First-principles data

Q: What does ωB97X give for TeO2 [Ima2]?
A: The calculated Eg (direct) is 8.420 eV.
Experiment gives TeO2 (alpha-TeO2 (paratellurite), P41212) a smallest direct gap of 3.79 eV (powder, diffuse reflectance spectroscopy).

Q: What does HSE06+D3 give for SiSSe [C2/m] (P = 3 GPa)?
A: The unit-cell edge length a is 10.80 Å, the lattice parameter b is 5.588 Å, the unit-cell edge length c is 5.288 Å, the calculated density is 3.316 g/cm³, the average nearest-neighbor distance is 2.164 Å and the distance from silicon to the closest atom in its first coordination shell is 2.118 Å.
In the lab, SiSSe (phase not stated) at ambient pressure shows a density of 2.67 g/cm³ (orthorhombic, shock-synthesised, X-ray density).

Q: What does BLYP give for Ba2Au3Si [Pmm2]?
A: The average volume per atom is 29.9 Å3/atom.

Q: What does DFT-HSE06 give for TaPt5 [Cmmm]?
A: The average volume per atom is 15.4 Å3/atom.

Q: What does PET-OMat-S (machine-learned potential) give for diamond (C) (-0.5% strain applied along the [110] axis)?
A: The energy relative to the unstrained structure is 0.546 meV atom⁻¹ and the uniaxial stress σ (positive in tension) is -5.854 GPa.

Q: What does DFT-r2SCAN give for ordered Ga0.5In0.5S [R3m] (remark: doubtful: the gap is so narrow that the bands may be crossed or inverted)?
A: The calculated Eg (direct) is 1.504 eV.

Task: estimate the rSCAN result for RbCN [Pmmn] (same cell size and shape as KCN).
Answer: calculated electronic band gap 5.40 eV

Task: estimate the DFT-PBEsol result for Au2CuAsTe4 [I-42m].
Answer: elastic stiffness constant C33 70.37 GPa, elastic stiffness constant C44 20.53 GPa, VRH Poisson's ratio 0.399, polycrystalline P-wave velocity 3.212 km s⁻¹, speed of sound (shear waves, polycrystal) 1.316 km s⁻¹ and Debye temperature ΘD from the average sound velocity 144.9 K

Q: What does DFT-PBEsol give for Mn2CoFe3 [P4/mmm] (P = 5 GPa) (remark: doubtful)?
A: The unit-cell edge length a is 2.422 Å, the unit-cell edge length c is 10.35 Å, the calculated density is 9.198 g/cm³, the average nearest-neighbor distance is 2.421 Å, the distance from iron to the closest atom in its first coordination shell is 2.420 Å and the longest center-to-vertex distance in the Fe coordination polyhedron is 2.441 Å.

Q: What does DFT-PBEsol give for GaAg8 [I4/mmm]?
A: The density of electronic states g(E) within roughly 0.2 eV on either side of the Fermi level is 0.278 states/eV per atom.

Q: What does optB88-vdW give for PbHgCl6 [R-3] (remark: doubtful)?
A: The orientationally averaged effective hole mass (harmonic average) is 2.428 m₀.

Task: estimate the RPA@PBEsol result for PtPd5V2 [I4/mmm] (remark: doubtful: it includes the strain energy of another functional's geometry).
Answer: formation enthalpy -0.36 eV atom⁻¹